Simulation summary

## orthorhombic Ga4Co6FeMn (Cmmm), (2+2) SL
PET-OMat-S (machine-learned potential) results
volume: 11.9 Å³/atom

## ZrSeHBr (R3m)
PET-OMAD-S+D3(BJ) (machine-learned potential) results
volume: 17.5 Å³/atom

## cubic perovskite calcium zirconium oxide
HSE06 results
volume: 13.8 Å³/atom
experiment: volume = 12.99 Å³/atom (diffraction)

## B2 LiMg (Pm-3m)
PBEsol results
volume: 19.9 Å³/atom

## Sc4FeCo (I422)
PBEsol results
volume: 17.8 Å³/atom

## MgCrN2 (P63/mmc)
PBEsol results
volume: 8.5 Å³/atom

## TaTiSi2 (P21/m), 4 + 4 superlattice
MS-B86bl results
volume: 15.0 Å³/atom

## hexagonal AuMgB4 (P6/mmm), (2+2) SL
AM05 results
volume: 10.1 Å³/atom

## tetragonal Co2Ce2SiGeH2 (P4mm), (1+1) SL
PBEsol results
volume: 14.0 Å³/atom

## tetragonal tantalum disilicide (TaSi2) (I4/mmm)
r2SCAN results
volume: 14.5 Å³/atom
experiment: TaSi2 (P6422): volume = 14.47 Å³/atom (diffraction)

## AlB2-type niobium diboride
r²SCAN+SOC results
volume: 9.2 Å³/atom

## hexagonal Ga3Al3Cu4Sc2 (P6/mmm), (2+2) SL
PET-OMAD-S (machine-learned potential) results
volume: 15.3 Å³/atom